{"formula": "Ag1 Ga1 Se1 Te1", "sg": "I212121", "case": "Sn_Ga center, 1 out of 8", "xc": "r²SCAN", "a [angstrom]": 6.149, "unit cell dimension b [angstrom]": 6.308, "unit-cell parameter c [angstrom]": 11.69, "average distance from the dopant site to its 4 nearest neighbors [angstrom]": 2.798, "relative change in volume per atom [%]": 2.266}
{"formula": "As1 Ga2 In2 N3", "sg": "P3m1", "xc": "r²SCAN", "a [angstrom]": 3.561, "unit-cell parameter c [angstrom]": 11.71}
{"formula": "CaCu5-type YbNi5", "case": "Fe_Ni center (8-fold site), 1 out of 30", "xc": "GGA-PBEsol", "a [angstrom]": 4.812, "unit-cell parameter c [angstrom]": 3.889, "average distance from the dopant site to its 8 nearest neighbors [angstrom]": 2.383, "relative change in volume per atom [%]": 0.311}
{"formula": "Mn2Co3Ge", "sg": "P-3m1", "case": "Al substituting for Ge, 1 in 6", "xc": "GGA-PBEsol", "a [angstrom]": 3.987, "unit-cell parameter c [angstrom]": 9.778, "average distance from the dopant site to its 8 nearest neighbors [angstrom]": 2.462, "relative change in volume per atom [%]": -0.193}
{"formula": "ordered GaP0.125As0.875", "sg": "P2", "case": "Al_Ga center (site 3 of 4), 1 out of 16", "xc": "r²SCAN", "a [angstrom]": 7.976, "unit cell dimension b [angstrom]": 5.640, "unit-cell parameter c [angstrom]": 8.917, "average distance from the dopant site to its 4 nearest neighbors [angstrom]": 2.436, "relative change in volume per atom [%]": 0.058}
{"formula": "Ge4SiC", "sg": "I-4m2", "case": "Al substituting for Ge (next to 2 C and 2 Ge), 1 in 20", "xc": "r²SCAN", "a [angstrom]": 3.691, "unit-cell parameter c [angstrom]": 16.13, "average distance from the dopant site to its 4 nearest neighbors [angstrom]": 2.278, "relative change in volume per atom [%]": -0.344}
{"formula": "Hg2 S3 Te1 Zn2", "sg": "P3m1", "xc": "r²SCAN", "a [angstrom]": 4.080, "unit-cell parameter c [angstrom]": 13.73, "theoretical density [g/cm3]": 6.341, "mean nearest-neighbour distance [angstrom]": 2.457, "shortest interatomic contact [angstrom]": 2.318}
{"formula": "stannite Cu2ZnGeS4", "sg": "I-42m", "case": "W substituting for Cu, 1 in 8", "xc": "r²SCAN", "a [angstrom]": 5.331, "unit-cell parameter c [angstrom]": 10.73, "average distance from the dopant site to its 4 nearest neighbors [angstrom]": 2.282, "relative change in volume per atom [%]": 2.953}
{"formula": "NbV2", "sg": "Fd-3m", "case": "Mo substituting for Nb, 1 in 8", "xc": "r²SCAN", "a [angstrom]": 7.108, "average distance from the dopant site to its 16 nearest neighbors [angstrom]": 2.965, "relative change in volume per atom [%]": -0.768}
{"formula": "Co4 Fe1", "sg": "P-6m2", "xc": "GGA-PBEsol", "a [angstrom]": 2.447, "unit-cell parameter c [angstrom]": 19.98}
{"formula": "Ga2 Sn1 Ti5", "sg": "Fmmm", "case": "Ge_Sn center, 1 out of 4", "xc": "r²SCAN", "a [angstrom]": 9.668, "unit cell dimension b [angstrom]": 9.689, "unit-cell parameter c [angstrom]": 11.55, "average distance from the dopant site to its 10 nearest neighbors [angstrom]": 2.756, "relative change in volume per atom [%]": -1.536}
{"formula": "EuCd2Sb2", "sg": "P-3m1", "measured": "a = 4.683 Å (single crystal, single-crystal X-ray diffraction)", "xc": "GGA-PBEsol", "a [angstrom]": 4.694, "unit-cell parameter c [angstrom]": 7.446, "theoretical density [g/cm3]": 7.251, "mean nearest-neighbour distance [angstrom]": 2.938, "shortest interatomic contact [angstrom]": 2.861}
{"formula": "CdHgOSe", "sg": "Pca21", "xc": "r²SCAN", "a [angstrom]": 6.702, "unit cell dimension b [angstrom]": 7.966, "unit-cell parameter c [angstrom]": 6.433, "theoretical density [g/cm3]": 7.890, "mean nearest-neighbour distance [angstrom]": 2.306, "shortest interatomic contact [angstrom]": 2.195}
{"formula": "Cd5 S7 Se1 Zn3", "sg": "P3m1", "case": "P_S center (site 5 of 7), 1 out of 21", "xc": "r²SCAN", "a [angstrom]": 4.024, "unit-cell parameter c [angstrom]": 26.82, "average distance from the dopant site to its 4 nearest neighbors [angstrom]": 2.397, "relative change in volume per atom [%]": -0.130}
{"formula": "Ag1 Ba1 Pd1 Sn2", "sg": "Cmme", "xc": "GGA-PBEsol", "a [angstrom]": 6.698, "unit cell dimension b [angstrom]": 6.711, "unit-cell parameter c [angstrom]": 10.95}
{"formula": "Ga1 S1", "sg": "R-3m", "case": "Na_Ga center, 1 out of 14", "xc": "r2SCAN+rVV10", "a [angstrom]": 3.636, "unit-cell parameter c [angstrom]": 22.55, "average distance from the dopant site to its 4 nearest neighbors [angstrom]": 2.884, "relative change in volume per atom [%]": -0.427}
{"formula": "Rh1 Sn2", "sg": "I4/mcm", "case": "Ir_Rh center, 1 out of 8", "xc": "r²SCAN", "a [angstrom]": 6.436, "unit-cell parameter c [angstrom]": 5.714, "average distance from the dopant site to its 10 nearest neighbors [angstrom]": 2.815, "relative change in volume per atom [%]": 0.113}
{"formula": "Co2 Mn1 Sn1", "sg": "Fm-3m", "case": "Mg_Sn center, 1 out of 8", "xc": "r²SCAN", "a [angstrom]": 5.935, "average distance from the dopant site to its 8 nearest neighbors [angstrom]": 2.560, "relative change in volume per atom [%]": -0.788}
{"formula": "Hf2 Mo1 N6 Zr3", "sg": "P31m", "xc": "r²SCAN", "a [angstrom]": 5.377, "unit-cell parameter c [angstrom]": 5.516}
{"formula": "Co1 Fe2 Mn1 Ni2", "sg": "P4mm", "xc": "GGA-PBEsol", "a [angstrom]": 2.445, "unit-cell parameter c [angstrom]": 10.53, "theoretical density [g/cm3]": 9.049, "mean nearest-neighbour distance [angstrom]": 2.421, "shortest interatomic contact [angstrom]": 2.374}
{"formula": "C2 Te1 Y4", "sg": "P21/m", "xc": "r²SCAN", "a [angstrom]": 3.819, "unit cell dimension b [angstrom]": 12.80, "unit-cell parameter c [angstrom]": 6.482}
{"formula": "Ba1 Ga2 La1 Pd2", "sg": "P-3m1", "xc": "GGA-PBEsol", "a [angstrom]": 4.498, "unit-cell parameter c [angstrom]": 8.167, "theoretical density [g/cm3]": 7.295, "mean nearest-neighbour distance [angstrom]": 2.827, "shortest interatomic contact [angstrom]": 2.598}
{"formula": "CsPbI3", "sg": "Cmcm", "xc": "HSE", "a [angstrom]": 4.797, "unit cell dimension b [angstrom]": 16.13, "unit-cell parameter c [angstrom]": 12.34, "theoretical density [g/cm3]": 5.013, "mean nearest-neighbour distance [angstrom]": 3.373, "shortest interatomic contact [angstrom]": 3.226}
{"formula": "CrB-type TaB", "measured": "a = 3.28, b = 8.67, c = 3.15 Å (polycrystal, X-ray diffraction, on the paper's own axes), density = 14.19 g/cm³ (CrB type)", "xc": "r²SCAN", "a [angstrom]": 3.282, "unit cell dimension b [angstrom]": 8.693, "unit-cell parameter c [angstrom]": 3.156, "theoretical density [g/cm3]": 14.14, "mean nearest-neighbour distance [angstrom]": 2.143, "shortest interatomic contact [angstrom]": 1.892}
{"formula": "Au1 O2 Pd1", "sg": "P63/mmc", "xc": "r²SCAN", "a [angstrom]": 3.227, "unit-cell parameter c [angstrom]": 12.02}
{"formula": "Ac", "sg": "Fm-3m", "measured": "Ac (fcc, Fm-3m): density = 10.1 g/cm³", "xc": "r²SCAN", "a [angstrom]": 5.693, "theoretical density [g/cm3]": 8.173, "mean nearest-neighbour distance [angstrom]": 4.026, "average distance d_avg from Ac to the 12 nearest atoms [angstrom]": 4.026}
{"formula": "BiInMn2O6", "sg": "R3", "case": "Fe substituting for Mn (site 1 of 2), 1 in 8", "xc": "r²SCAN", "a [angstrom]": 5.411, "unit-cell parameter c [angstrom]": 13.93, "average distance from the dopant site to its 6 nearest neighbors [angstrom]": 2.028, "relative change in volume per atom [%]": 0.207}
{"formula": "Al3 Fe8 Sc1", "sg": "P3m1", "case": "In_Al center (next to 4 Al and 12 Fe), 1 out of 9", "xc": "r²SCAN", "a [angstrom]": 4.884, "unit-cell parameter c [angstrom]": 7.882, "average distance from the dopant site to its 16 nearest neighbors [angstrom]": 2.906, "relative change in volume per atom [%]": 1.373}
{"formula": "La2NiCuGe2", "sg": "P-6m2", "xc": "r²SCAN", "a [angstrom]": 4.197, "unit-cell parameter c [angstrom]": 8.540, "theoretical density [g/cm3]": 6.952, "mean nearest-neighbour distance [angstrom]": 2.676, "shortest interatomic contact [angstrom]": 2.423}
{"formula": "ScZnCrO4", "sg": "Imma", "case": "F substituting for O (next to 2 Cr, 1 Sc and 1 Zn), 1 in 16", "xc": "GGA-PBEsol", "a [angstrom]": 5.887, "unit cell dimension b [angstrom]": 6.177, "unit-cell parameter c [angstrom]": 8.486, "average distance from the dopant site to its 4 nearest neighbors [angstrom]": 2.237, "relative change in volume per atom [%]": 1.595}
{"formula": "TiS2", "sg": "P-3m1", "case": "Mg substituting for Ti, 1 in 9", "xc": "rVV10", "a [angstrom]": 3.466, "unit-cell parameter c [angstrom]": 5.638, "average distance from the dopant site to its 6 nearest neighbors [angstrom]": 2.548, "relative change in volume per atom [%]": 0.020}
{"formula": "Ca5Ga2N4", "sg": "P21/c", "xc": "r²SCAN", "a [angstrom]": 6.056, "unit cell dimension b [angstrom]": 14.26, "unit-cell parameter c [angstrom]": 4.842}